Calculated properties

MACE-MPA-0 (machine-learned potential) predicts that orthorhombic Nb5Mo (Cmmm, #65) (-2.4% uniaxial strain along [010]) has an atomic volume of 18 Å³ per atom.
PET-OMat-S (machine-learned potential) predicts that cubic BeCd3S4 (P-43m, #215) has an atomic volume of 23 Å³ per atom.
rVV10 predicts that β-SeO2 (+0.8% biaxial strain in the (001) plane) has an atomic volume of 15 Å³ per atom. When unstrained SeO2 (P42/mbc) is measured, the volume is 14.65 Å³/atom (173 K, diffraction).
MACE-MPA-0 (machine-learned potential) gives orthorhombic In2Ga3P3Te3 (Pmm2, #25) an atomic volume of 27 Å³ per atom.